Computed values

mercury telluride [#154], Sb_Te, under +2.25% of biaxial strain in the (0001) plane, 1 in 12 by PBEsol -> substitutional energy 0.63 eV
high-pressure rhombohedral KO3Cl, (11-20) facet, 8.6 Å film by PBE -> computed smallest direct gap 5.446 eV; vs measured: bulk KO3Cl (P21/m): band gap = 8.0 eV (reflection and photoemission yield spectra)
Mg2AsI [#156], (11-20) facet, 8.2 Å film by PBE -> E_vac − E_CBM 3.64 eV
wurtzite beryllium oxide [#186], (11-20) facet, 5.4 Å film by PBE0@PBE -> computed bandgap 8.23 eV; vs measured: bulk BeO (P63mc): band gap = 10.5 eV (300 K, average over anisotropy)
SnGeH, sheet by PBE -> ionization potential 4.52 eV
YHfCoNi [#26] by optB86b-vdW -> DOS near E_F (about ±0.2 eV) 0.779 states/eV per atom
Ti3SeS2 [#8] by PBEsol -> E_form -1.50 eV/atom
Mg3ZnO4 [#139], (100) facet, 8.5 Å film by LDA -> ionization potential 5.09 eV